First-principles data

ZrTa2C3 in P-3m1 | rev-vdW-DF2 | density of states within about 0.2 eV of the Fermi energy 0.283 states/eV per atom
CsCl-type ScAg | DFT (PBEsol) | density of states within about 0.2 eV of the Fermi energy 0.832 states/eV per atom | average electron speed at the Fermi level 4.501 10⁵ m/s | polarization-averaged intraband plasma energy 5.024 eV | bulk resistivity × MFP, directional mean 10.22 10⁻¹⁶ Ω m²
ZrHfNb2N4 in P-6m2, no. 187 | WC | density of states within about 0.2 eV of the Fermi energy 0.362 states/eV per atom
Ti2RuAl in P3m1, no. 156 | r2SCAN+SOC | density of states within about 0.2 eV of the Fermi energy 0.786 states/eV per atom | average electron speed at the Fermi level 2.843 10⁵ m/s
RuRhAl2 in P4/mmm, no. 123 | DFT (r2SCAN) | density of states within about 0.2 eV of the Fermi energy 0.336 states/eV per atom | average electron speed at the Fermi level 6.632 10⁵ m/s
α-Ta2C in P-3m1 | optB88-vdW | density of states within about 0.2 eV of the Fermi energy 0.241 states/eV per atom
ScAuAl in P63mc, no. 186 | DFT (PBEsol) | density of states within about 0.2 eV of the Fermi energy 0.570 states/eV per atom | VRH shear modulus G 56.63 GPa | modulus of elasticity (Hill average) 144.1 GPa | C11 235.9 GPa | C12 93.39 GPa | C13 66.84 GPa
B2 YZn in Pm-3m, +3% uniaxial strain along [001] | DFT (PBE) | density of states within about 0.2 eV of the Fermi energy 1.133 states/eV per atom | average electron speed at the Fermi level 2.874 10⁵ m/s | polarization-averaged intraband plasma energy 4.076 eV | unscreened plasma energy in the basal plane 3.822 eV | intraband plasma frequency ωp (E ∥ c) 4.542 eV | bulk resistivity × MFP, directional mean 11.16 10⁻¹⁶ Ω m²
A15 V3Sb in Pm-3n | MS2 (remark: doubtful) | density of states within about 0.2 eV of the Fermi energy 0.419 states/eV per atom
CoCuAl3 in P3m1, no. 156 | DFT (PBE) | density of states within about 0.2 eV of the Fermi energy 0.274 states/eV per atom
bcc calcium | DFT (PBEsol) | density of states within about 0.2 eV of the Fermi energy 1.533 states/eV per atom | average electron speed at the Fermi level 3.023 10⁵ m/s | polarization-averaged intraband plasma energy 3.230 eV | bulk resistivity × MFP, directional mean 15.21 10⁻¹⁶ Ω m² | total energy with respect to the face-centered cubic phase 15.65 meV per atom
fluorite-type PtGa2 | PBEsol+SOC | density of states within about 0.2 eV of the Fermi energy 0.384 states/eV per atom | average electron speed at the Fermi level 10.08 10⁵ m/s
HfWTiC3 in P3m1, on the lattice of HfWVC3 | DFT (PBEsol) | density of states within about 0.2 eV of the Fermi energy 0.256 states/eV per atom | polarization-averaged intraband plasma energy 4.416 eV | unscreened plasma energy in the basal plane 4.426 eV | intraband plasma frequency ωp (E ∥ c) 4.395 eV | bulk resistivity × MFP, directional mean 14.27 10⁻¹⁶ Ω m² | ρλ perpendicular to the c-axis 13.96 10⁻¹⁶ Ω m²
Ta2VCN2 in P3m1, no. 156 | DFT (PBEsol) | density of states within about 0.2 eV of the Fermi energy 0.487 states/eV per atom | VRH shear modulus G 215.8 GPa | modulus of elasticity (Hill average) 532.0 GPa | C11 604.1 GPa | C12 202.2 GPa | C13 138.3 GPa
Ti2NbCN2 in I4mm, no. 107 | DFT-LDA | density of states within about 0.2 eV of the Fermi energy 0.311 states/eV per atom
alpha-Sn in Fd-3m, at 1 GPa | r2SCAN+rVV10 | density of states within about 0.2 eV of the Fermi energy 0.022 states/eV per atom
Pt2Si in I4/mmm, at 5 GPa | r2SCAN+SOC | density of states within about 0.2 eV of the Fermi energy 0.253 states/eV per atom | average electron speed at the Fermi level 9.822 10⁵ m/s
rock-salt zirconium carbide | DFT (r2SCAN) | density of states within about 0.2 eV of the Fermi energy 0.134 states/eV per atom | polarization-averaged intraband plasma energy 3.220 eV | bulk resistivity × MFP, directional mean 32.35 10⁻¹⁶ Ω m²
C15 LaRh2 in Fd-3m | DFT (PBEsol) (remark: doubtful) | density of states within about 0.2 eV of the Fermi energy 0.485 states/eV per atom
rock-salt yttrium monoselenide in Fm-3m, no. 225 | DFT (PBEsol) | density of states within about 0.2 eV of the Fermi energy 0.490 states/eV per atom | average electron speed at the Fermi level 8.539 10⁵ m/s | VRH shear modulus G 36.07 GPa | modulus of elasticity (Hill average) 95.15 GPa | C11 222.9 GPa | C12 20.04 GPa
LiAg7 in Fm-3m, on the lattice of LiPt7 | DFT (PBE) | density of states within about 0.2 eV of the Fermi energy 0.286 states/eV per atom
gamma-vanadium dihydride, -1.5% biaxial strain in the (001) plane | DFT (PBE) | density of states within about 0.2 eV of the Fermi energy 0.477 states/eV per atom | average electron speed at the Fermi level 3.409 10⁵ m/s | polarization-averaged intraband plasma energy 5.045 eV | unscreened plasma energy in the basal plane 4.949 eV | intraband plasma frequency ωp (E ∥ c) 5.232 eV | bulk resistivity × MFP, directional mean 7.156 10⁻¹⁶ Ω m²
aluminum (Al), +0.8% biaxial strain in the (111) plane | AM05 | density of states within about 0.2 eV of the Fermi energy 0.391 states/eV per atom | average electron speed at the Fermi level 14.82 10⁵ m/s | polarization-averaged intraband plasma energy 12.44 eV | unscreened plasma energy in the basal plane 12.48 eV | intraband plasma frequency ωp (E ∥ c) 12.35 eV | bulk resistivity × MFP, directional mean 5.013 10⁻¹⁶ Ω m²; vs experiment: unstrained Al (Fm-3m): plasma energy = 15.2 eV (from fit of measured dielectric function to free-electron model, optical), plasma energy = 12.5 eV (298 K, intraband Drude strength, optical), product of resistivity and mean free path = 7.6 10⁻¹⁶ Ω m² (single crystal, by Fuchs' model, residual resistivity against thickness)
L12 AuAg3 | DFT (PBEsol) | density of states within about 0.2 eV of the Fermi energy 0.307 states/eV per atom | VRH shear modulus G 35.86 GPa | modulus of elasticity (Hill average) 98.65 GPa | C11 159.0 GPa | C12 118.5 GPa | C44 52.56 GPa